At the DFT (r2SCAN) level, orthorhombic La<sub>5</sub>YMg<sub>6</sub> [Cmmm] shows an average volume per atom of 30.9 Å3/atom. According to r2SCAN+rVV10, monoclinic C<sub>12</sub>H<sub>14</sub>I<sub>2</sub>N<sub>2</sub> [P2<sub>1</sub>/c] has a m<sub>e</sub>* (DOS) of 13 m_e, a N<sub>C</sub> (300 K) of 1.2e+21 per cm³, an energy separation to the next conduction band of 0.00 eV, a m<sub>h</sub>* of 5.1 m_e, a density-of-states mass m<sub>d</sub>* for holes of 6.6 m_e and an effective density of states in the valence band at 300 K of 4.2e+20 per cm³. At the hybrid DFT (HSE06) level, monoclinic K<sub>3</sub>LaCe<sub>2</sub>Se<sub>6</sub> [C2/m] shows a theoretical energy band gap of 3.01 eV. At the DFT (r2SCAN) level, tetragonal NbPdZn<sub>2</sub> [P4/mmm] shows a ρλ figure of merit along the worst transport axis of 14.6 ×10⁻¹⁶ Ω m². According to r2SCAN+rVV10 shifted to the HSE06 gap, monoclinic Ba<sub>2</sub>GeTe<sub>5</sub> [Cm] has a static index of refraction (electronic only) of 3.15, a clamped-ion dielectric permittivity ε(∞) of 9.94, a refractive index n (λ = 589 nm) of 3.22, a Δn (long-wavelength limit) of 0.827, a birefringence at a wavelength of 589 nm of 0.914 and a threshold energy for direct absorption of 1 per micrometer of 0.91 eV. According to DFT (r2SCAN), Ti6AgIn5 [Cmmm] (remark: metallic, and in good metals electrons carry most of the heat) has a K/G of 1.62, a longitudinal speed of sound of 5.10 km/s, a transverse wave speed c<sub>T</sub> of 2.97 km/s, an average sound velocity of 3.29 km/s, a Debye temperature (Θ<sub>D</sub>) of 368 K and a minimum lattice thermal conductivity of 0.86 W/mK. At the DFT (r2SCAN) level, orthorhombic ZrAuZnSn [Pmmm] shows a B<sub>0</sub> of 117 GPa. At the r2SCAN+rVV10 level, monoclinic Na<sub>3</sub>Np<sub>2</sub>SbTe<sub>6</sub> [C2/m] shows an electron effective mass along the b axis of 0.81 m_e, an electron mass in a direction 7° away from the perpendicular to the b–c plane of 0.86 m_e and a conduction-band effective mass at 7° from the c axis of 1.2 m_e. According to DFT (r2SCAN), Bi2CuScS5 [Cmc21] has a m<sub>e</sub>* along a of 0.26 m_e, an electron effective mass along the b axis of 0.39 m_e and an electron mass parallel to the c-axis of 0.84 m_e. At the r2SCAN+rVV10 level, orthorhombic TbSb<sub>2</sub> (terbium diantimonide) [Cmce] shows an optical reflectivity R at 450 nm of 41 %, an optical reflectivity R at 550 nm of 43 %, an optical reflectivity R at 633 nm of 48 % and an optical reflectivity R at 650 nm of 50 %. According to DFT (r2SCAN), cubic nickel diphosphide [Pa-3] has an optical reflectivity R at 450 nm of 57 %, an optical reflectivity R at 550 nm of 57 %, an optical reflectivity R at 633 nm of 55 % and an optical reflectivity R at 650 nm of 56 %. At the r2SCAN shifted to the HSE06 gap level, SrZrSi2O7 [P21/c] shows a threshold energy for direct absorption of 1 per micrometer of 6.82 eV, a theoretical onset energy in excess of the band gap E<sub>g</sub> of 0.09 eV, a threshold energy for direct absorption of 10 per micrometer of 7.01 eV, an absorption coefficient at 589 nm from direct transitions of 0.00 per μm and an ideal solar cell efficiency η (thickness L = 0.5 μm, direct absorption) of 0.0 %. According to hybrid DFT (HSE06), monoclinic CsAsS<sub>2</sub> [C2/c] has a theoretical energy band gap of 2.73 eV. According to DFT (r2SCAN), monoclinic Mn<sub>17</sub>Si<sub>2</sub>C<sub>4</sub> [P2<sub>1</sub>/m] has a partial DOS of Mn 3d states at E<sub>F</sub> per eV and Mn atom of 0.56, a partial DOS of Si 3p states at E<sub>F</sub> per eV and Si atom of 0.14 and a partial DOS of C 2p states at E<sub>F</sub> per eV and C atom of 0.11. According to DFT (r2SCAN), hexagonal MgZrCu [P-62m] has an energy width ΔE of the hyperbolic window of 0.00 eV and a mean ε2 over 800–2500 nm (interband only, no Drude term) of 47. At the r2SCAN+rVV10 level, orthorhombic CsGdCdSe<sub>3</sub> [Cmcm] shows a K/G of 1.52, a longitudinal speed of sound of 2.98 km/s, a transverse wave speed c<sub>T</sub> of 1.76 km/s, an average sound velocity of 1.95 km/s, a Debye temperature (Θ<sub>D</sub>) of 184 K and a minimum lattice thermal conductivity of 0.36 W/mK. According to r2SCAN+U, triclinic KMg<sub>2</sub>FeAlSi<sub>3</sub>O<sub>12</sub> [P1] has a Néel transition temperature of 4.0 K, a mean-field critical temperature of 12 K, a Weiss temperature of -14 K, a spin-wave bandwidth of 1.7 meV, a highest magnon speed of 1.2 km/s and a slowest spin-wave velocity v<sub>sw</sub> of 0.07 km/s. According to r2SCAN+U, tetragonal SrFeAlO<sub>4</sub> [I-4] has a Néel transition temperature of 6.4 K, a mean-field critical temperature of 12 K, a Weiss temperature of -11 K, a spin-wave bandwidth of 1.4 meV, a highest magnon speed of 0.76 km/s and a slowest spin-wave velocity v<sub>sw</sub> of 0.13 km/s. At the DFT (r2SCAN) level, tetragonal CaPd<sub>2</sub>GaSi [P4/nmm] shows a ρλ figure of merit along the worst transport axis of 15.7 ×10⁻¹⁶ Ω m². According to r2SCAN+rVV10, AuAg<sub>5</sub>Te<sub>6</sub> [C2/m] has a partial DOS of Ag 4d states at E<sub>F</sub> per eV and Ag atom of 0.13, a partial DOS of Au 5d states at E<sub>F</sub> per eV and Au atom of 0.20, a partial DOS of Te 5s states at E<sub>F</sub> per eV and Te atom of 0.010 and a partial DOS of Te 5p states at E<sub>F</sub> per eV and Te atom of 0.68. At the DFT (r2SCAN) level, wittichenite-type Cu<sub>3</sub>SbS<sub>3</sub> shows an electron effective mass of 0.82 m_e. At the r2SCAN+U level, orthorhombic perovskite CaCoO<sub>3</sub> shows an electron occupation of the 3d subshell per cobalt atom of 6.8, a barycentre of the filled part of the Co 3d band referenced to the Fermi energy of -4.56 eV, an electron occupation of the 2p subshell per oxygen atom of 5.1 and a barycentre of the filled part of the O 2p band referenced to the Fermi energy of -2.35 eV. At the r2SCAN+rVV10 level, Cs2Zn3Te4 [Ibam] shows a formation energy of -0.86 eV/atom. According to r2SCAN+rVV10, Ba4TeSeS2 [P2/m] has a dE_g/dP of -51.3 meV/GPa, a theoretical change in band gap per unit volumetric strain of 2.09 eV, a theoretical slope of the minimum direct gap vs. ln(V/V<sub>0</sub>) of 2.10 eV and a bulk modulus (K) of 40.7 GPa. According to DFT (r2SCAN), NbAu2Zn3 [P4/mmm] has a shear modulus μ of 34.1 GPa, an E-modulus of 94.8 GPa, a Poisson's ratio of 0.39, a crystal density of 12 g/cm3, a bulk modulus (K) of 141 GPa and an A<sub>U</sub> of 3.6. At the DFT (r2SCAN) level, NbZnSr<sub>2</sub>O<sub>6</sub> [C2/m] shows a density of electronic states at ε<sub>F</sub> of 0.30 per eV per atom. At the DFT (r2SCAN) level, BaRh2As2 [C2/c] shows an EFG tensor eigenvalue V<sub>zz</sub> for Ba of -3.88 ×10²¹ V/m², an electric field gradient asymmetry η at the barium nucleus of 0.50, a Ba quadrupolar coupling constant C<sub>Q</sub> (absolute value) of 22.1 MHz, a max. NQR freq. (Ba) of 11.5 MHz, an EFG tensor eigenvalue V<sub>zz</sub> for Rh of -2.77 ×10²¹ V/m² and an electric field gradient asymmetry η at the rhodium nucleus of 0.38. According to DFT (r2SCAN), monoclinic La<sub>3</sub>CeNd<sub>2</sub>N<sub>6</sub> [C2/m] has a formation energy of -1.59 eV/atom. According to DFT (r2SCAN), La2Y2Ag [I4/mmm] has a mean net atomic charge of La from Bader analysis of -0.01 e, a mean net atomic charge of Y from Bader analysis of 0.96 e and a mean net atomic charge of Ag from Bader analysis of -1.80 e. According to DFT (r2SCAN), tetragonal LaCuSi [I4<sub>1</sub>md] has a density of electronic states at ε<sub>F</sub> of 0.67 per eV per atom. At the r2SCAN+rVV10 level, C20H14F4O4 [P-1] shows an average volume per atom of 9.7 Å3/atom. In experiments on C20H14F4O4 (P-1), the volume is 10.13 Å³/atom (203 K, diffraction). According to r2SCAN+U+rVV10, orthorhombic Tl<sub>2</sub>VBr<sub>2</sub>Cl<sub>4</sub> [Immm] has an electron effective mass of 3.20 m_e.